First-principles data

Compound	Symmetry	Case	Method	Remark	Result	experiment
Sr2HfPbO6	#225	-	DFT-PBE	-	lowest Γ-point phonon frequency excluding acoustic modes (imaginary reported as negative) -181.5 1/cm; average high-frequency dielectric constant 4.772; mean long-wavelength refractive index 2.184; linear birefringence (e-ray index minus o-ray index) 0.000	-
wurtzite aluminum phosphide	-	-	BLYP	-	Hill-averaged shear modulus G_H 48.82 GPa; Hill-averaged Young's modulus 120.4 GPa; C11 146.6 GPa; C12 46.71 GPa; C13 31.15 GPa	-
HfZrSeS3O2	-	free-standing 2D crystal, biaxial in-plane strain ε = -1%	DFT (LDA)	-	electron effective mass m* 0.76 m₀	-
iron antimonate	#65	-	MACE-MPA-0 (machine-learned potential)	-	average volume per atom 11.6 A^3/atom	-
LaAlTa2S8	#5	-	HSE06@PBE	-	calculated minimum direct energy gap 1.903 eV	-
willemite-II silicon nitride	#220	[111] axis strained uniaxially by +1%	GFN1-xTB (tight binding)	-	average volume per atom 10.5 A^3/atom	unstrained Si3N4 (P63/m): volume = 10.39 Å³/atom (200 K, diffraction)
CdBi2O6	#12	-	DFT-PBE	doubtful: it includes the strain energy of another functional's geometry	formation enthalpy -0.75 eV per atom	-
RbAgO	#129	-	hybrid DFT (HSE06)	-	calculated electronic band gap 1.59 eV	-
RuRhAl2	#123	-	vdW-DF-cx	-	average volume per atom 13.4 A^3/atom	-
cadmium dolomite (MgCdC2O6)	-	under biaxial strain of -1.5% in the (0001) plane	PET-MAD-S 1.6 (machine-learned potential)	-	average volume per atom 10.2 A^3/atom	unstrained MgCdC2O6 (R-3): volume = 10.30 Å³/atom (diffraction)
TaSbV2O10	#75	under biaxial strain of +0.8% in the (001) plane	RPBE	doubtful	orientationally averaged effective hole mass (harmonic average) 2.040 m₀	-
TiSi4C5	R3m	-1% biaxial strain in the (0001) plane	GFN1-xTB (tight binding)	-	average volume per atom 11.1 A^3/atom	-